DFT results

calcium tin fluoride (CaSnF4) (R-3m)
functional: HSE06@PBE
calculated band gap: 4.5 eV

Ta9Co2S6 (P-62m)
functional: PBE
calculated band gap: 0.0 eV

MgB2H8 (P-3m1)
functional: GW (G₀W₀@PBE)
calculated band gap: 7.7 eV

HfSTe (P-6m2), on the lattice of ReSTe
functional: LDA
calculated band gap: 0.0 eV

Nb3VN4 (Pm-3m)
functional: PBE
calculated band gap: 0.0 eV

HfTiO4 (C2/m), +2% biaxial strain in the (010) plane
functional: optB88-vdW
calculated band gap: 2.7 eV
lab value: HfTiO4 (orthorhombic, Pbcn): optical gap 3.42 eV (film, annealed, indirect allowed transition, XPS Hf:Ti 0.38:0.62, optical absorption)

tungsten oxide (WO2) (P6_3/mmc)
functional: HSE06@PBE
calculated band gap: 1.8 eV

PbZnSTe (R3m)
functional: HSE06
calculated band gap: 0.3 eV

ZnGeO2 (P4/nmm)
functional: HSE06
calculated band gap: 0.0 eV

Ge2HfN4 (Pm)
functional: r²SCAN
calculated band gap: 2.0 eV

FeCuSeTe (Pmm2), on the lattice of MnFeSeTe
functional: LDA
calculated band gap: 0.0 eV

indium nitride (InN) (F-43m)
functional: RPBE
calculated band gap: 0.0 eV
lab value: band gap 0.61 eV (zincblende, direct)

intermetallic Au3Ag4In5 (Cm)
functional: PBEsol
calculated band gap: 0.0 eV

PbZn2GeO6 (R3)
functional: HSE06@PBE
remark: doubtful: the step to a band edge, which was taken from another method's bands, may not hold here
calculated band gap: 1.5 eV

Pb4SeSTe2 (P4/mmm)
functional: HSE06
calculated band gap: 0.4 eV

MoRe6Co (P-6m2), +3% biaxial strain in the (11-20) plane, other dimensions held
functional: PBEsol
calculated band gap: 0.0 eV

gallium aluminum oxide (Ga3AlO6) (Cm), +2% uniaxial strain along [001]
functional: LDA
calculated band gap: 2.6 eV
lab value: Al0.5Ga1.5O3 (alloy, monoclinic beta, C2/m): band gap 5.15 eV (film, XPS energy loss onset)

titanium zirconium sulfide (TiZrS4) (R-3m), at 10 GPa
functional: TPSS
calculated band gap: 0.0 eV

In6SbAs5 (P3m1), -3% uniaxial strain along [0001], other dimensions held
functional: r²SCANh
remark: doubtful: the run may have ended in a false, metastable or unconverged electronic or spin state
calculated band gap: 0.2 eV

Al2GaBN4 (Amm2)
functional: PBE+D3(BJ)
calculated band gap: 1.8 eV

SnPbO2 (Cm)
functional: HSE06@PBE
calculated band gap: 2.1 eV

SnSSe, free-standing 2D crystal
functional: HSE06
calculated band gap: 1.7 eV

Co3TiHfGeSi3 (Pm), +4.5% shear strain between [010] and [001]
functional: WC
calculated band gap: 0.0 eV

wurtzite SiGe
functional: PBEsol
calculated band gap: 0.3 eV
lab value: Si0.5Ge0.5 (alloy, amorphous): optical gap 1.43 eV (film, hydrogenated a-Si,Ge:H, about 50 at.% Ge, magnetron sputtered, Tauc plot)